Calculated properties

Crystal	Space group	System	Functional	Remark	Result	experiment
SrAgIn	C2/m	-	DFT-PBEsol	-	enthalpy of formation -0.4 eV per atom	-
ordered In0.25Ga0.5Al0.25P	P-4m2	+0.5% isotropic strain within the (001) plane	optB86b-vdW	-	theoretical minimum direct band gap 1.294 eV	-
VWS2Te2	P-6m2	-	r²SCAN+rVV10	without LO-TO splitting	maximum zone-center phonon frequency (no LO-TO splitting) 392 cm⁻¹	-
Sb2Te2Se	P21/m	-	PET-OMat-S (machine-learned potential)	-	enthalpy of formation -0.1 eV per atom	-
Al1 Mg2 Pd2	C2/m	-	MACE-MPA-0 (machine-learned potential)	-	volume per atom 18 Å^3/atom	-
N8 Ta5 W3	C2/m	-	HISS+SOC	-	volume per atom 10 Å^3/atom	-
Ta4Rh3Au5	Cm	-	DFT-r2SCAN	-	volume per atom 16 Å^3/atom	-
Ca2 Mg3 Pd1	R-3m	-	DFT-PBEsol	-	direction-averaged Drude plasma frequency 4.915 eV; ab-plane unscreened plasma frequency 4.896 eV; ħω_p,c 4.954 eV; direction-averaged resistivity scaling figure of merit (ρ0λ) 14.23 10⁻¹⁶ Ω m²; basal-plane ρλ 14.10 10⁻¹⁶ Ω m²; ρλ figure of merit for c-axis transport 14.51 10⁻¹⁶ Ω m²	-
GeSnSe2	C2/m	-	DFT-r2SCAN	-	volume per atom 25 Å^3/atom	-
Cu1 In1 S2	R3m	-	DFT-PBEsol	-	volume per atom 21 Å^3/atom	Cu1 In1 S2 (I-42d): volume = 21.04 Å³/atom (diffraction)
Nb2GaC MAX phase	-	+0.75% isotropic strain within the (0001) plane	DFT-HSE06	-	volume per atom 14 Å^3/atom	-
RbKTl2Au4Te4	C2/m	-	SevenNet-l3i5 (machine-learned potential)	-	volume per atom 33 Å^3/atom	-
Au6 Pd1 Zn1	I4/mmm	fixed CdPdAu6 cell	HSEsol	doubtful	D(E) averaged from about 0.2 eV below to about 0.2 eV above EF 0.279 states/eV per atom	-
C2 Cr2 Nb1	R-3m	-0.75% [1-100] uniaxial strain	HISS	-	theoretical bandgap energy 0.0 eV	-
Mo1 Ru1 V6	P4/mmm	-	DFT-PBEsol	-	D(E) averaged from about 0.2 eV below to about 0.2 eV above EF 0.946 states/eV per atom; G_Hill 73.02 GPa; VRH-averaged elastic modulus E 198.2 GPa; elastic tensor component C11 321.5 GPa; elastic tensor component C12 217.8 GPa; elastic tensor component C13 154.6 GPa	-
ordered Hf0.5Ti0.5Au	P4mm	P = 7.5 GPa	mBEEF	-	D(E) averaged from about 0.2 eV below to about 0.2 eV above EF 0.469 states/eV per atom; avg. Fermi velocity vF 4.716 10⁵ m/s	-
In1 Lu1 O8 V2	I-4m2	-	DFT-r2SCAN	-	orientationally averaged effective hole mass (harmonic average) 5.330 m₀; highest zone-center phonon frequency of the computed cell 934.0 cm⁻¹	-
Ga2 Mn1	P4/mmm	-	DFT-r2SCAN	-	softest optical mode frequency at q = 0 (negative if unstable) 121.6 cm⁻¹	-
Al2 Cd1 O4	P-42m	-	B3LYP	-	softest optical mode frequency at q = 0 (negative if unstable) 115.1 cm⁻¹	-
Ba1 F1 Na1 Te1	P4/nmm	-	DFT-r2SCAN	doubtful	electron effective mass 0.95 m₀	-
LiCd2GaS4	I-42m	-1.5% biaxial strain in the (001) plane	DFT-PBEsol	-	total energy per atom referenced to zero strain 1.475 meV/atom; average of the two in-plane principal stresses (tension taken as positive) -0.720 GPa	-
Cu2 Fe1 Pt1	P4mm	-	PET-OMat-S (machine-learned potential)	-	softest optical mode frequency at q = 0 (negative if unstable) 103.4 cm⁻¹	-
Cs3RbTl2In2Te4	Pm	-	DFT-r2SCAN	-	average ε∞ 6.294; directionally averaged long-wavelength refractive index 2.509	-
AgIn2	Fm-3m	-	DFT-r2SCAN	-	enthalpy of formation -0.1 eV per atom	-